formula & symmetry & case & theory & remark & result & measured \\
\hline
Ba2TaSnO6 & P4/mmm & at 16 GPa & HSE06 & - & D(E) averaged from about 0.2 eV below to about 0.2 eV above E_F 0.242 states/eV per atom & - \\
A15 V3Pt & Pm-3n & - & r²SCAN+SOC & - & D(E) averaged from about 0.2 eV below to about 0.2 eV above E_F 1.312 states/eV per atom & - \\
ordered Hf0.75Ti0.25Ir & Imm2 & -1% biaxial strain in the (100) plane & r2SCAN & - & D(E) averaged from about 0.2 eV below to about 0.2 eV above E_F 0.612 states/eV per atom; ΔE vs. the undeformed cell 4.697 meV/atom; mean in-plane stress σ_∥ (positive = tensile) -4.491 GPa & - \\
α-Sn & - & +1% biaxial strain in the (110) plane & PBEsol & - & D(E) averaged from about 0.2 eV below to about 0.2 eV above E_F 0.079 states/eV per atom; ΔE vs. the undeformed cell 1.562 meV/atom; mean in-plane stress σ_∥ (positive = tensile) 0.749 GPa & - \\
Y3Rh2Ag & P4/mmm & -0.75% biaxial strain in the (001) plane & r2SCAN & doubtful & D(E) averaged from about 0.2 eV below to about 0.2 eV above E_F 0.708 states/eV per atom & - \\
body-centered cubic W & - & - & OFR2 & - & D(E) averaged from about 0.2 eV below to about 0.2 eV above E_F 0.439 states/eV per atom; mean Fermi speed 8.181 10⁵ m/s; direction-averaged Drude plasma frequency 7.609 eV; product of resistivity and electron mean free path, averaged over directions 8.379 10⁻¹⁶ Ω m² & plasma energy 6.4 eV; W (Im-3m): product of resistivity and mean free path 10.1 10⁻¹⁶ Ω m² (film, by Fuchs' model, Fuchs-Sondheimer fit of resistivity against thickness) \\
TaAu & Pmma & - & PBEsol & - & D(E) averaged from about 0.2 eV below to about 0.2 eV above E_F 0.723 states/eV per atom; mean Fermi speed 4.808 10⁵ m/s; G_VRH 70.92 GPa; Young's modulus E in the Hill approximation 191.8 GPa; direction-averaged Drude plasma frequency 5.556 eV; product of resistivity and electron mean free path, averaged over directions 8.826 10⁻¹⁶ Ω m² & - \\
Ca2CoPt3 & R-3m & - & SCAN+rVV10 & not the ground state & D(E) averaged from about 0.2 eV below to about 0.2 eV above E_F 0.522 states/eV per atom; near-E_F spin polarization 19.03 %; maximum site-projected spin moment 1.792 μB & - \\
MgZnGa & I4mm & - & HSE06 & doubtful: the k-mesh, or the interpolation on it, may be too coarse & D(E) averaged from about 0.2 eV below to about 0.2 eV above E_F 0.321 states/eV per atom; mean Fermi speed 12.97 10⁵ m/s & - \\
Cr3Si & Pm-3n & - & SOGGA & - & D(E) averaged from about 0.2 eV below to about 0.2 eV above E_F 0.662 states/eV per atom & - \\
PtRhB2 & I-4m2 & - & OFR2 & - & D(E) averaged from about 0.2 eV below to about 0.2 eV above E_F 0.468 states/eV per atom; mean Fermi speed 4.882 10⁵ m/s & - \\
YCo2Ge2 & I4/mmm & - & WC & - & D(E) averaged from about 0.2 eV below to about 0.2 eV above E_F 0.664 states/eV per atom & - \\
Y2AuAg & Amm2 & - & HSEsol & - & D(E) averaged from about 0.2 eV below to about 0.2 eV above E_F 0.615 states/eV per atom; mean Fermi speed 4.095 10⁵ m/s & - \\
LaNiZnAl & R3m & - & PBEsol & - & D(E) averaged from about 0.2 eV below to about 0.2 eV above E_F 0.800 states/eV per atom; mean Fermi speed 3.017 10⁵ m/s; G_VRH 30.44 GPa; Young's modulus E in the Hill approximation 80.82 GPa; elastic stiffness constant C11 145.4 GPa; elastic stiffness constant C12 60.92 GPa & - \\
SrMn2H6 & P6/mmm & - & HSE06 & - & D(E) averaged from about 0.2 eV below to about 0.2 eV above E_F 0.110 states/eV per atom; near-E_F spin polarization -65.95 %; G_VRH 24.67 GPa; Young's modulus E in the Hill approximation 63.44 GPa; maximum site-projected spin moment 3.457 μB; Hill-averaged Poisson ratio 0.286 & - \\
RhSi & P213 & on the lattice of CoSi & LDA (VWN) & - & D(E) averaged from about 0.2 eV below to about 0.2 eV above E_F 0.098 states/eV per atom & - \\
rock-salt HfC & Fm-3m & +1% biaxial strain in the (111) plane & HISS+SOC & - & D(E) averaged from about 0.2 eV below to about 0.2 eV above E_F 0.091 states/eV per atom; ΔE vs. the undeformed cell 4.506 meV/atom; mean in-plane stress σ_∥ (positive = tensile) 5.781 GPa & - \\
SrPtNi & Imma & - & LDA & - & D(E) averaged from about 0.2 eV below to about 0.2 eV above E_F 0.815 states/eV per atom & - \\
MoNbAl2 & P4/mmm & - & PBEsol & - & D(E) averaged from about 0.2 eV below to about 0.2 eV above E_F 0.664 states/eV per atom; mean Fermi speed 5.208 10⁵ m/s; direction-averaged Drude plasma frequency 6.713 eV; intraband plasma frequency ω_p (E ∥ ab) 6.836 eV; Drude plasma frequency for light polarized along c 6.461 eV; product of resistivity and electron mean free path, averaged over directions 7.645 10⁻¹⁶ Ω m² & - \\
Ti2Ta5Hf & I4/mmm & - & HSE06 & - & D(E) averaged from about 0.2 eV below to about 0.2 eV above E_F 1.467 states/eV per atom & - \\
Pt2Si & I4/mmm & - & AM05 & - & D(E) averaged from about 0.2 eV below to about 0.2 eV above E_F 0.250 states/eV per atom; mean Fermi speed 10.50 10⁵ m/s & - \\
Ti3C2 & R-3m & - & r²SCAN+rVV10 & - & D(E) averaged from about 0.2 eV below to about 0.2 eV above E_F 0.520 states/eV per atom & - \\
LaPd3Au2 & P6/mmm & on the lattice of SrPd3Au2 & PBEsol & - & D(E) averaged from about 0.2 eV below to about 0.2 eV above E_F 0.414 states/eV per atom; direction-averaged Drude plasma frequency 4.149 eV; intraband plasma frequency ω_p (E ∥ ab) 3.286 eV; Drude plasma frequency for light polarized along c 5.481 eV; product of resistivity and electron mean free path, averaged over directions 16.45 10⁻¹⁶ Ω m²; ab-plane ρ × λ 21.78 10⁻¹⁶ Ω m² & - \\
YLiAu4 & R3m & - & r2SCAN & - & D(E) averaged from about 0.2 eV below to about 0.2 eV above E_F 0.495 states/eV per atom; direction-averaged Drude plasma frequency 3.243 eV; intraband plasma frequency ω_p (E ∥ ab) 3.577 eV; Drude plasma frequency for light polarized along c 2.442 eV; product of resistivity and electron mean free path, averaged over directions 19.19 10⁻¹⁶ Ω m²; ab-plane ρ × λ 15.77 10⁻¹⁶ Ω m² & - \\
FeCo2AlC & P4/mmm & +2% biaxial strain in the (100) plane & LDA & - & D(E) averaged from about 0.2 eV below to about 0.2 eV above E_F 0.931 states/eV per atom; near-E_F spin polarization -25.54 %; maximum site-projected spin moment 0.408 μB & - \\
CaAlLaGa & F-43m & - & vdW-DF-C09 & - & D(E) averaged from about 0.2 eV below to about 0.2 eV above E_F 0.768 states/eV per atom; mean Fermi speed 4.501 10⁵ m/s & - \\
CaLi2In & Fm-3m & on the lattice of CaAu2In & AM05 & - & D(E) averaged from about 0.2 eV below to about 0.2 eV above E_F 0.662 states/eV per atom; mean Fermi speed 4.037 10⁵ m/s & - \\
ZrNbW2N4 & Pmm2 & - & TM & - & D(E) averaged from about 0.2 eV below to about 0.2 eV above E_F 0.286 states/eV per atom & - \\
MgAg4Sn & F-43m & on the lattice of MgCu4Sn & OFR2 & - & D(E) averaged from about 0.2 eV below to about 0.2 eV above E_F 0.126 states/eV per atom & - \\
Si7C & P-4m2 & +1% biaxial strain in the (001) plane & PBEsol & - & D(E) averaged from about 0.2 eV below to about 0.2 eV above E_F 0.056 states/eV per atom; ΔE vs. the undeformed cell 1.975 meV/atom; mean in-plane stress σ_∥ (positive = tensile) 1.850 GPa & - \\
LaAu4ZnIn & I-4m2 & - & r2SCAN & - & D(E) averaged from about 0.2 eV below to about 0.2 eV above E_F 0.357 states/eV per atom & - \\
Cd2Fe3Si & R-3m & +0.8% biaxial strain in the (0001) plane & HSE06 & - & D(E) averaged from about 0.2 eV below to about 0.2 eV above E_F 0.264 states/eV per atom; near-E_F spin polarization -46.64 %; maximum site-projected spin moment 3.008 μB; ΔE vs. the undeformed cell 1.395 meV/atom; mean in-plane stress σ_∥ (positive = tensile) 1.805 GPa & - \\